TaNbP₂ in #8, (010)-oriented surface, 8.3 Å film / GGA-PBE / surface energy per unit area: 2.7 J m-2
Ga₈Se₇S in #156 / PBE+D3(BJ) / cell length a: 3.758 Å / unit-cell edge length c: 31.70 Å
Mg₂CdZn₃S₆ in #156 / PBE+D3 / theoretical max. energy gap near E_F: 2.133 eV / theoretical gap between the highest occupied and lowest unoccupied levels: 2.133 eV
Fe6Co2PtNi3 in Amm2, Ru substituting for Fe (site 2 of 3), 16.7% Ru / DFT-LDA / DOS within ~0.4 eV of E_F: 1.278 states/eV per atom / spin polarization P close to the Fermi level: 1.34 % / total magnetization of the cell: 15.04 Bohr magnetons / max. atomic spin moment m_s: 2.365 Bohr magnetons
MgCdO₂ in #123, (110)-oriented surface, 9.2 Å film / GGA-PBE / surface energy per unit area: 0.5 J m-2
Hg₃STe₂ in #156, neutral missing Hg atom (next to 4 Te), 24-atom cell, from the pure elements / DFT-LDA (remark: doubtful: it includes the strain energy of another functional's geometry) / formation energy: 1.9 eV
CSi₃ in #156, (112̄0)-oriented surface, 6.7 Å film / DFT-LDA (remark: doubtful: it includes the strain energy of another functional's geometry) / surface energy per unit area: 0.9 J m-2
Al₂O₃ in #160 / MACE-MPA-0 (machine-learned potential) / ΔH_f: -3.1 eV atom⁻¹ [measured: Al2O3 (corundum, R-3c): formation enthalpy -1675.7 kJ/mol (single crystal, 298.15 K, combustion calorimetry)]
TaMoSe₄ in #187, Cl-for-Se substitution (next to 3 Mo), 1 in 16 / r²SCAN (remark: doubtful: it includes the strain energy of another functional's geometry) / ΔE_sub: 0.4 eV
GeSi₇ in #215, neutral Si self-interstitial, 32-atom cell / PW91 / theoretical max. energy gap near E_F: 0.436 eV / theoretical gap between the highest occupied and lowest unoccupied levels: 0.000 eV
Ga₃Al₃As₃Bi₂Sb in #8, (010)-oriented surface, 12.8 Å film / GGA-PBE / IP: 4.5 eV
YNb₆Sn₆ in #191 / SCAN (remark: doubtful: it includes the strain energy of another functional's geometry) / ΔH_f: -0.4 eV atom⁻¹
Sb₂Te₃, As-for-Te substitution (6-fold site) in a sheet, under -2% of biaxial strain in its plane, 8.33% As / GGA-PBE / vertical height h between the lowest and highest atoms: 7.454 Å / mean distance between the dopant and its 6 nearest neighbours: 3.019 Å / relative variation of the area per atom: 0.000 %
Sn₃Si₃N₈ in #174, C-for-N substitution (next to 3 Si), 1 in 16 / PBEsol0 / theoretical max. energy gap near E_F: 2.922 eV / theoretical gap between the highest occupied and lowest unoccupied levels: 2.922 eV / total magnetization of the cell: 1 Bohr magnetons / max. atomic spin moment m_s: 0.395 Bohr magnetons
PdSeS in #14, (010)-oriented surface, 5.8 Å film / GGA-PBEsol / IP: 5.2 eV
CdSnF₆ in #148, under +1.2% of biaxial strain in the (0001) plane / GGA-PBE / theoretical max. energy gap near E_F: 3.873 eV / theoretical gap between the highest occupied and lowest unoccupied levels: 3.873 eV
InGaAlP3 in P3m1, (11-20) surface, 6.0 Å film / GGA-PBEsol / CBM depth below vacuum: 4.8 eV
Sr₂ZrTiO₆ in #87 / r2SCANh / theoretical energy band gap: 4.1 eV
AlCu in #12, (001)-oriented surface, 4.3 Å film / r²SCAN / DOS within ~0.2 eV of E_F: 0.400 states/eV per atom
InCu₃O₂ in #166, Cd-for-In substitution, 1 in 4 / SevenNet-0 (machine-learned potential) / ΔE_sub: 0.3 eV
ScNbO4 in P21, neutral O interstitial, 24-atom cell / HSE / theoretical max. energy gap near E_F: 4.263 eV / theoretical gap between the highest occupied and lowest unoccupied levels: 4.263 eV [measured: undoped ScNbO4 (monoclinic wolframite-type, P2/c): band gap 4.8 eV (powder, UV-vis diffuse reflectance)]
LaMo₆S₈ in #148 / vdW-DF-C09 (remark: doubtful) / DOS within ~0.4 eV of E_F: 0.302 states/eV per atom
AgAl3 in C2/m / PBE+D3(BJ) / DOS within ~0.4 eV of E_F: 0.374 states/eV per atom
MoPt2-type VPt₂ in #71, (001)-oriented surface, 8.4 Å film / PET-OMat-S (machine-learned potential) / surface energy per unit area: 2.0 J m-2